Calculated properties

orthorhombic MgCdSSe (space group Pmm2), under uniaxial strain of -0.5% in the [010] direction / GGA-PBEsol / a-axis length 4.167 Å / unit cell dimension b 4.147 Å / c 17.59 Å / density ρ 4.060 g/cm³ / average nearest-neighbor distance ⟨dNN⟩ 2.517 Å / shortest center-to-vertex distance in the Mg coordination polyhedron 2.461 Å
monoclinic InGaScAlO6 (space group Cm) / GGA-PBEsol / a-axis length 11.76 Å / unit cell dimension b 3.101 Å / c 6.463 Å / density ρ 5.186 g/cm³ / average nearest-neighbor distance ⟨dNN⟩ 1.918 Å / conventional unit-cell parameter β 106.8 °
monoclinic Sc2GaAl3N6 (space group Cm) / GGA-PBE / a-axis length 9.513 Å / unit cell dimension b 4.329 Å / c 6.014 Å / density ρ 4.576 g/cm³ / average nearest-neighbor distance ⟨dNN⟩ 2.066 Å / conventional unit-cell parameter β 107.9 °
WMoS4 (space group P-6m2) / PBE+D3(BJ) / a-axis length 3.151 Å / c 12.10 Å / density ρ 6.516 g/cm³ / average nearest-neighbor distance ⟨dNN⟩ 2.403 Å / shortest center-to-vertex distance in the W coordination polyhedron 2.407 Å / maximum first-shell W–neighbour separation r_max 2.407 Å
trigonal Al2NP (space group P3m1), ε_biax = -1% in the (0001) plane / GGA-PBEsol / a-axis length 3.422 Å / c 5.807 Å / density ρ 2.789 g/cm³ / average nearest-neighbor distance ⟨dNN⟩ 2.019 Å / shortest center-to-vertex distance in the N coordination polyhedron 1.899 Å / maximum first-shell N–neighbour separation r_max 2.035 Å
tetragonal GeSn3O4 (space group P4mm) / r2SCAN+rVV10 / a-axis length 3.736 Å / c 9.330 Å / density ρ 6.284 g/cm³ / average nearest-neighbor distance ⟨dNN⟩ 2.163 Å
orthorhombic GeSi2O6 (space group C222), ε_biax = -0.75% in the (001) plane / GGA-PBEsol / a-axis length 5.105 Å / unit cell dimension b 8.981 Å / c 5.721 Å / density ρ 2.846 g/cm³ / average nearest-neighbor distance ⟨dNN⟩ 1.629 Å / lattice strain perpendicular to the (001) planes 0.926 %
InGaS3 (space group Cm), +1.5% biaxial strain in the (010) plane / LDA / a-axis length 15.77 Å / unit cell dimension b 3.687 Å / c 7.329 Å / density ρ 4.476 g/cm³ / average nearest-neighbor distance ⟨dNN⟩ 2.388 Å / shortest center-to-vertex distance in the S coordination polyhedron 2.295 Å
orthorhombic MnFe2 (space group Cmmm) / GGA-PBE / a-axis length 3.998 Å / unit cell dimension b 8.377 Å / c 4.017 Å / density ρ 8.227 g/cm³ / average nearest-neighbor distance ⟨dNN⟩ 2.428 Å / shortest center-to-vertex distance in the Mn coordination polyhedron 2.411 Å
trigonal Cu4AlGa3O8 (space group P-3m1), ε_biax = -1.2% in the (0001) plane / GGA-PBE / a-axis length 2.950 Å / c 23.18 Å / density ρ 5.877 g/cm³ / average nearest-neighbor distance ⟨dNN⟩ 1.904 Å / shortest center-to-vertex distance in the Ga coordination polyhedron 1.998 Å / maximum first-shell Ga–neighbour separation r_max 1.998 Å
tetragonal Ba2MnFeO6 (space group P4/mmm) / GGA-PBEsol / a-axis length 3.887 Å / c 7.773 Å / density ρ 6.808 g/cm³ / average nearest-neighbor distance ⟨dNN⟩ 2.100 Å / shortest center-to-vertex distance in the Ba coordination polyhedron 2.747 Å / maximum first-shell Ba–neighbour separation r_max 2.750 Å
tetragonal VNbO4 (space group I41md), ferromagnetic order / GGA-PBEsol / a-axis length 6.630 Å / c 5.899 Å / density ρ 5.324 g/cm³ / average nearest-neighbor distance ⟨dNN⟩ 1.948 Å
TaVNb2O10 (space group P1), -1.5% biaxial strain in the (010) plane / GGA-PBE / a-axis length 5.427 Å / unit cell dimension b 5.580 Å / c 6.546 Å / density ρ 5.040 g/cm³ / average nearest-neighbor distance ⟨dNN⟩ 1.815 Å / shortest center-to-vertex distance in the Nb coordination polyhedron 1.781 Å
tetragonal K2SrH2Br2 (space group P4/mmm), 4 GPa / r2SCAN+D3(BJ) / a-axis length 4.438 Å / c 9.220 Å / density ρ 2.996 g/cm³ / average nearest-neighbor distance ⟨dNN⟩ 2.693 Å / shortest center-to-vertex distance in the Sr coordination polyhedron 2.219 Å / maximum first-shell Sr–neighbour separation r_max 2.219 Å
monoclinic Ga2AlBN4 (space group Cm) / GGA-PBEsol / a-axis length 11.01 Å / unit cell dimension b 3.017 Å / c 5.240 Å / density ρ 4.999 g/cm³ / average nearest-neighbor distance ⟨dNN⟩ 1.741 Å / conventional unit-cell parameter β 117.0 °
cubic LiMg2Pt (space group Fm-3m) / GGA-PBEsol / a-axis length 6.366 Å / density ρ 6.454 g/cm³ / average nearest-neighbor distance ⟨dNN⟩ 2.756 Å / shortest center-to-vertex distance in the Pt coordination polyhedron 2.756 Å / maximum first-shell Pt–neighbour separation r_max 2.756 Å
tetragonal LaTiO2S (space group P4/mmm), 8 GPa / GGA-PBE / a-axis length 3.946 Å / c 4.664 Å / density ρ 5.737 g/cm³ / average nearest-neighbor distance ⟨dNN⟩ 2.208 Å / shortest center-to-vertex distance in the La coordination polyhedron 2.790 Å / maximum first-shell La–neighbour separation r_max 3.054 Å
cotunnite (PbCl2), ε_biax = +3.6% in the (010) plane / GGA-PBEsol / a-axis length 7.812 Å / unit cell dimension b 4.348 Å / c 9.393 Å / density ρ 5.790 g/cm³ / average nearest-neighbor distance ⟨dNN⟩ 2.833 Å / shortest center-to-vertex distance in the Pb coordination polyhedron 2.815 Å [lab value: PbCl2 (Pnma): a = 7.608, b = 4.525, c = 9.03 Å (on the paper's own axes); unstrained PbCl2 (Pnma): density 5.85 g/cm³ (293 K)]
monoclinic IrPtS2Te2 (space group Cm) / PBE+D3(BJ) / a-axis length 11.69 Å / unit cell dimension b 3.774 Å / c 6.570 Å / density ρ 9.781 g/cm³ / average nearest-neighbor distance ⟨dNN⟩ 2.498 Å / conventional unit-cell parameter β 124.2 °
monoclinic CuBr2 (space group C2/m), ε_biax = -0.8% in the (001) plane / r2SCAN+D3(BJ) / a-axis length 7.120 Å / unit cell dimension b 3.432 Å / c 6.838 Å / density ρ 5.077 g/cm³ / average nearest-neighbor distance ⟨dNN⟩ 2.405 Å / shortest center-to-vertex distance in the Br coordination polyhedron 2.405 Å [lab value: CuBr2 (monoclinic layered, quasi-1D chains, C2/m): a = 7.2, b = 3.5, c = 7 Å (298 K, powder XRD, on the paper's own axes); unstrained CuBr2 (C2/m): density 4.72 g/cm³ (298 K)]
Ga (space group Cmce), at 4 GPa / GGA-PBE / a-axis length 4.466 Å / unit cell dimension b 7.588 Å / c 4.472 Å / density ρ 6.112 g/cm³ / average nearest-neighbor distance ⟨dNN⟩ 2.474 Å / shortest center-to-vertex distance in the Ga coordination polyhedron 2.474 Å [lab value: Ga (A11, Cmce): a = 4.52 Å (293 K, on the paper's own axes); Ga (alpha (A11), Cmce) at ambient pressure: density 5.91 g/cm³]
alpha-WB, under uniaxial strain of -4.5% in the [001] direction / r²SCAN / a-axis length 3.175 Å / c 16.14 Å / density ρ 15.89 g/cm³ / average nearest-neighbor distance ⟨dNN⟩ 2.103 Å / shortest center-to-vertex distance in the B coordination polyhedron 1.894 Å / maximum first-shell B–neighbour separation r_max 1.894 Å [lab value: unstrained WB (Bg, I41/amd): a = 3.13, c = 16.96 Å; unstrained WB (tetragonal, I41/amd): density 16 g/cm³ (X-ray density)]
tetragonal Sr2CeWS6 (space group P4/mmm), 4 GPa / GGA-PBEsol / a-axis length 4.872 Å / c 9.789 Å / density ρ 4.942 g/cm³ / average nearest-neighbor distance ⟨dNN⟩ 2.608 Å / shortest center-to-vertex distance in the W coordination polyhedron 2.337 Å / maximum first-shell W–neighbour separation r_max 2.436 Å
PbAu2ZrSe4 (space group Imm2) / GGA-PBE / a-axis length 5.271 Å / unit cell dimension b 5.668 Å / c 14.52 Å / density ρ 7.719 g/cm³ / average nearest-neighbor distance ⟨dNN⟩ 2.670 Å